Task: estimate the r2SCAN result for BiPt₃O₈ (P6₃mc, #186).
Answer: reflectance at a wavelength of 450 nm 24 %, reflectance at a wavelength of 550 nm 22 %, reflectance at a wavelength of 633 nm 18 % and reflectance at a wavelength of 650 nm 17 %

Task: estimate the r2SCAN result for Cs2RbCdF6 (Fm-3m).
Answer: Drude plasma energy ħΩ_p 1.21 eV, Fermi velocity v_F (rms) 1.50 ×10⁵ m/s, ρ·λ 51.2 ×10⁻¹⁶ Ω m² and current spin polarisation P -100 %

Task: estimate the r2SCAN result for Ba₂AlRuO₆ (R3̄m, #166).
Answer: formation energy from the elements -2.6 eV atom⁻¹

Task: estimate the r2SCAN+rVV10 result for (NH₄)₂MoS₄ (Pnma, #62).
Answer: average volume per atom 13 Å^3/atom
Experiment gives (NH4)2MoS4 (Pnma) a volume of 13.54 Å³/atom (173 K, diffraction).